Simulation summary

| crystal | symmetry | case | theory | remark | result | observed |
|---|---|---|---|---|---|---|
| CaScCu2Si2 | P-3m1, trigonal | - | GGA-PBEsol | - | ΔEf -0.58 eV atom⁻¹ | - |
| LaBrI2 | P21/m, monoclinic | - | GGA-PBEsol | - | total (electronic + ionic) dielectric constant 10.2 | - |
| ordered In0.5Ga0.5Sb0.25As0.75 | P3m1, trigonal | - | SOGGA | - | volume 26.6 Å3/atom | - |
| SrPtSi3 | I4mm, tetragonal | - | PET-OMAD-S (machine-learned potential) | - | single-crystal elastic constant C44 57.89 GPa; Poisson's ratio (Hill) 0.290; aggregate compressional wave velocity VP 4.939 km s⁻¹; polycrystalline transverse sound velocity 2.684 km s⁻¹; elastic-constant Debye temperature TD 339.2 K | Debye temperature = 343 K (polycrystal, calorimetric, low-temperature heat capacity) |
| NaLiSrSiO4 | I-4, tetragonal | - | OFR2 | - | electron effective mass 0.44 mₑ | - |
| ordered CdS0.75Te0.25 | Pmn21, orthorhombic | - | Stillinger-Weber (force field) | - | polycrystalline shear modulus in the Voigt-Reuss-Hill approximation 34.19 GPa; VRH-averaged elastic modulus E 85.20 GPa; highest phonon frequency at q = 0 for the cell used in the calculation 374.2 cm-1; Poisson's ratio (Hill) 0.246; aggregate compressional wave velocity VP 4.419 km s⁻¹; polycrystalline transverse sound velocity 2.565 km s⁻¹ | - |
| ordered Hg0.2Zn0.8Se0.2Te0.8 | R3m, rhombohedral | - | AM05 | doubtful: it includes the strain energy of another functional's geometry | ΔEf -0.38 eV atom⁻¹ | - |
| GaBP2 | P-4m2, tetragonal | under uniaxial strain of +0.8% in the [100] direction | GGA-PBEsol | - | volume 15.5 Å3/atom | - |
| B1 lead sulfide | - | under uniaxial strain of +1% in the [110] direction | HSE | - | mass density 7.446 g/cm³; average nearest-neighbor distance 2.982 Å; shortest bond length from S to its first coordination sphere 2.982 Å; largest S–ligand distance in the first coordination shell 2.991 Å; average lateral strain -0.302 % | unstrained PbS (Fm-3m): density = 7.5 g/cm³ (300 K) |
| NaCu3O2 | P2, monoclinic | - | GGA-PBEsol | - | electron effective mass 1.71 mₑ | - |
| Ni5Sn | Cmmm, orthorhombic | - | DFT-LDA | - | volume 11.3 Å3/atom | - |
| ScFClI | R3m, rhombohedral | - | rVV10 | - | volume 22.2 Å3/atom | - |
| Mo3PtS7Te | P3m1, trigonal | - | SCAN+rVV10 | - | ΔEf -0.59 eV atom⁻¹ | - |
| Zr2PtS3Se3 | P3m1, trigonal | - | r²SCAN+D3(BJ) | - | electron effective mass 0.61 mₑ | - |
| MnRu4Ga3 | R-3m, rhombohedral | constrained to the MnCo4Ga3 lattice | GGA-PBEsol | without LO-TO splitting | ω_max(Γ) 327 cm-1 | - |
| ZrPt2Se6 | P-3m1, trigonal | - | r²SCAN+D3(BJ) | - | lowest ω_opt(Γ) (< 0 if imaginary) 24.70 cm-1 | - |